DFT results

With CHGNet 0.3.0 (machine-learned potential), we obtain for BaSnO2S (No. 123) (2 GPa) an atomic volume of 18 A^3/atom. Calculations on InGaN2 (No. 8) (under uniaxial strain of -1.5% in the [010] direction) with GFN1-xTB (tight binding) yield an atomic volume of 15 A^3/atom. Calculations on Hg3STe2 (No. 156) (under uniaxial strain of +1.5% in the [0001] direction) with PBEsol yield an atomic volume of 32 A^3/atom. With PBE, we obtain for Hf4Ni3As6P2 (No. 115) an atomic volume of 16 A^3/atom. Calculations on Ta5C6 (No. 193) with PBEsol yield an atomic volume of 12 A^3/atom. Calculations on Mo3FeN4 (No. 10) (under uniaxial strain of -1.5% in the [010] direction) with MACE-MPA-0 (machine-learned potential) yield an atomic volume of 10 A^3/atom. With PET-OMat-S (machine-learned potential), we obtain for Cd3ZnS4 (P-43m) (-1% biaxial strain in the (001) plane) an atomic volume of 24 A^3/atom. With RPBE, we obtain for LaAlO3 (No. 140) (under uniaxial strain of +2% in the [001] direction) an atomic volume of 11 A^3/atom. As measured, unstrained LaAlO3 (Pm-3m) has a volume of 11.08 Å³/atom (diffraction). With MACE-MPA-0 (machine-learned potential), we obtain for LiC (No. 71) ((001) plane strained biaxially by +1%) an atomic volume of 12 A^3/atom. Measurements on unstrained LiC (Immm) find a volume of 11.99 Å³/atom (diffraction). Calculations on Sc3InN4 (C2/m) (-1% biaxial strain in the (001) plane) with PET-MAD-S 1.6 (machine-learned potential) yield an atomic volume of 11 A^3/atom. With r2SCAN+D3(BJ), we obtain for Cu2AuIn (No. 216) an atomic volume of 15 A^3/atom. With PBE+U, we obtain for K2MnNiF7 (Imma) an atomic volume of 15 A^3/atom. With MACE-MPA-0 (machine-learned potential), we obtain for NaLaHf2O6 (No. 38) an atomic volume of 14 A^3/atom. Calculations on Li2TaVO6 (No. 146) (under uniaxial strain of +3% in the [0001] direction) with PBE yield an atomic volume of 10 A^3/atom. Calculations on Ga3AlP4 (No. 156) (under uniaxial strain of +1% in the [0001] direction) with MACE-MPA-0 (machine-learned potential) yield an atomic volume of 21 A^3/atom. With PET-MAD-S 1.6 (machine-learned potential), we obtain for Ga4AsN3 (Cm) an atomic volume of 14 A^3/atom. With CHGNet 0.3.0 (machine-learned potential), we obtain for Ag5CuGaSn (Pmm2) (+1.5% uniaxial strain along [100]) an atomic volume of 18 A^3/atom. Calculations on HgSiN2 (No. 122) (2.5 GPa) with LDA yield an atomic volume of 12 A^3/atom. Calculations on Ge with GFN1-xTB (tight binding) yield an atomic volume of 24 A^3/atom. In experiments on it, the volume is 22.64 Å³/atom (298 K, diffraction). Calculations on NaBiO3 (No. 167) with PBEsol yield an atomic volume of 13 A^3/atom. Measurements on NaBiO3 (R-3) find a volume of 14.31 Å³/atom (diffraction). Calculations on CuCo3 (R-3m) with EAM (force field) yield an atomic volume of 11 A^3/atom. With PBEsol, we obtain for H2ZnSiO4 (No. 6) an atomic volume of 7 A^3/atom. With PBEsol, we obtain for tetragonal SrSnO3 (I4/mcm) (+1.5% biaxial strain in the (100) plane) an atomic volume of 14 A^3/atom. Measurements on unstrained SrSnO3 (Pnma) find a volume of 13.07 Å³/atom (diffraction). With spline MEAM (force field), we obtain for open-framework Si (Si24) (Cmcm) (-1.5% biaxial strain in the (001) plane) an atomic volume of 21 A^3/atom. In the lab, unstrained Si (Fd-3m) shows a volume of 20.02 Å³/atom (diffraction).